Pt$_3$SSe$_5$ (P3m1, trigonal), +1.5% biaxial strain in the (0001) plane
functional: PBE+D3(BJ)
lattice parameter a: 3.797 Å
unit cell dimension c: 14.02 Å
mass density: 9.603 g/cc
mean nearest-neighbor separation: 2.515 Å
minimum first-shell coordination distance d$_{min}$ of Pt: 2.465 Å
maximum first-shell Pt–neighbour separation r$_{max}$: 2.532 Å

YLuTa$_2$O$_8$ (C2, monoclinic), -1.2% biaxial strain in the (001) plane
functional: HSE06@PBE
theoretical energy band gap: 5.96 eV

BaSnBr$_4$ (P4/nmm, tetragonal), on the lattice of PbSnBr4
functional: rVV10
m$_e$*: 0.56 m0

TaVO$_5$ (P2$_1$/m, monoclinic), +2% biaxial strain in the (100) plane, other dimensions held
functional: PET-OMAD-S (machine-learned potential)
E$_{strained}$ − E$_{unstrained}$: 14.23 meV per atom
mean biaxial stress (tension positive): 8.537 GPa

ordered AlP$_{0.5}$As$_{0.5}$ (P3m1, trigonal)
functional: HSEsol
theoretical smallest direct gap: 2.889 eV

RhCu2Al (P4/mmm)
functional: PBE
volume: 13.0 Å3/atom

In$_2$TaNbP$_4$Br$_4$, nanosheet
functional: PBE
lattice parameter a: 7.465 Å
lattice constant b: 13.78 Å
mean nearest-neighbor separation: 2.545 Å
z$_{max}$ − z$_{min}$ of the atomic positions: 3.177 Å

hcp copper, +3% biaxial strain in the (11-20) plane
functional: LDA
volume: 11.5 Å3/atom
experimental value: unstrained Cu (Fm-3m): volume 11.79 Å³/atom (293 K, diffraction)

L10 CoPd, +2% biaxial strain in the (001) plane
functional: vdW-DF
net spin moment: 1.10 μ_B/atom
experimental value: unstrained CoPd (Fm-3m): saturation moment per atom 1.16 μB (extrapolated to 0 K and infinite field, magnetic induction)

molybdic oxide (MoO$_3$), nanosheet, +0.75% biaxial strain in its plane
functional: PBE+SOC
electron affinity (EA): 6.49 eV

Hf$_3$VN$_4$ (Pm$\bar{3}$m, cubic), on the lattice of Hf3TiN4
functional: PBEsol
theoretical energy band gap: 0.00 eV

Ga$_2$BP$_3$ (Imm2, orthorhombic), at 20 GPa
functional: GLLB-SC
directionally averaged hole effective mass (harmonic mean): 0.270 m0

In$_3$GaAsSb$_3$ (Pmm2, orthorhombic)
functional: r2SCAN
maximum first-shell Sb–neighbour separation r$_{max}$: 2.814 Å

ZrSSe, nanosheet, on the lattice of PtSSe
functional: PBEsol
VBM depth below vacuum: 5.60 eV

thallous chloride (TlCl) (Fm$\bar{3}$m, cubic), +0.75% shear strain between [110] and [001]
functional: HSE06@PBE
theoretical energy band gap: 3.22 eV
experimental value: unstrained TlCl (Pm-3m): band gap 3.22 eV (indirect)

In$_2$AlN$_3$ (I$\bar{4}$m2, tetragonal)
functional: PBEsol
theoretical energy band gap: 0.37 eV